Calculations on NaLiTa2O6 (space group R3) with PBE yield a volume per atom of 11.7 Å^3/atom. Experiment gives MgO (Fm-3m) a volume of 9.34 Å³/atom (diffraction). With PBE+D3, we obtain for rock salt MgO a volume per atom of 9.4 Å^3/atom. With PBE, we obtain for Al₂AuCoIn₂ (space group #166) a volume per atom of 20.0 Å^3/atom. Calculations on AuCuSn (space group #139) with SevenNet-l3i5 (machine-learned potential) yield a volume per atom of 18.9 Å^3/atom. Calculations on LuO₃Y (space group #12) with r2SCAN yield a volume per atom of 13.1 Å^3/atom. With PBEsol, we obtain for Ag₃AuMg₄ (space group #229) a volume per atom of 17.5 Å^3/atom. With PBEsol, we obtain for Pd₆Se₅Te (space group #155) a volume per atom of 18.4 Å^3/atom. Experiment gives CaCl2 (Pnnm) a volume of 28.09 Å³/atom (diffraction). Calculations on orthorhombic CaCl₂ (space group #58) with r2SCAN yield a volume per atom of 28.1 Å^3/atom. Measurements on CSi (F-43m) find a volume of 10.35 Å³/atom (diffraction). With LDA, we obtain for beta-CSi a volume per atom of 10.2 Å^3/atom. Calculations on Cu₄OSe (space group #215) with MACE-MPA-0 (machine-learned potential) yield a volume per atom of 17.7 Å^3/atom. Calculations on Al₂AsP (space group #31) with PBEsol yield a volume per atom of 21.7 Å^3/atom. Calculations on AlGa₃In₂N₆ (space group #157) with PBE+D3(BJ) yield a volume per atom of 12.6 Å^3/atom.